{"compound": "CdPb3S2Te2", "space_group": "Cmm2", "method": "SevenNet-0 (machine-learned potential)", "remark": "without LO-TO splitting", "top optical phonon [cm-1]": 203}
{"compound": "SrBaTe2O6", "space_group": "Pm", "method": "SevenNet-l3i5+D3(BJ) (machine-learned potential)", "remark": "without LO-TO splitting", "top optical phonon [cm-1]": 711}
{"compound": "B2PN", "space_group": "P-4m2", "system": "at p = 2 GPa", "method": "PET-MAD-S 1.6 (machine-learned potential)", "remark": "without LO-TO splitting", "top optical phonon [cm-1]": 935}
{"compound": "ZnCdMg2O4", "space_group": "P4/mmm", "method": "DFT-PBE", "remark": "without LO-TO splitting", "top optical phonon [cm-1]": 543}
{"compound": "HfSiS", "space_group": "P4/nmm", "method": "DFT-PBEsol", "remark": "without LO-TO splitting", "top optical phonon [cm-1]": 376}
{"compound": "ZrHfN2", "space_group": "P4/mmm", "system": "at p = 6 GPa", "method": "SevenNet-0 (machine-learned potential)", "remark": "without LO-TO splitting", "top optical phonon [cm-1]": 386}
{"compound": "Pb3ZnO4", "space_group": "P4mm", "method": "PBE+D3(BJ)", "remark": "without LO-TO splitting", "top optical phonon [cm-1]": 477}
{"compound": "CaCNi3", "space_group": "Pm-3m", "method": "MACE-MPA-0 (machine-learned potential)", "remark": "without LO-TO splitting", "top optical phonon [cm-1]": 410}
{"compound": "NaCl-type caesium chloride", "expt.": "CsCl (Pm-3m): highest zone-centre phonon 101 cm⁻¹ (film, far-infrared transmission)", "method": "DFT (r2SCAN)", "remark": "without LO-TO splitting", "top optical phonon [cm-1]": 103}
{"compound": "cubic diamond (carbon)", "expt.": "highest zone-centre phonon 1332 cm⁻¹ (diamond, single crystal, T2g, Raman)", "method": "optB88-vdW", "remark": "without LO-TO splitting", "top optical phonon [cm-1]": 1283}
{"compound": "AlInAsSb", "space_group": "P3m1", "system": "uniaxial strain ∥ [11-20]: -0.5%", "method": "DFT-PBEsol", "remark": "without LO-TO splitting", "top optical phonon [cm-1]": 296}
{"compound": "Hg2SrNa", "space_group": "Fm-3m", "method": "PET-OMAD-S (machine-learned potential)", "remark": "without LO-TO splitting", "top optical phonon [cm-1]": 148}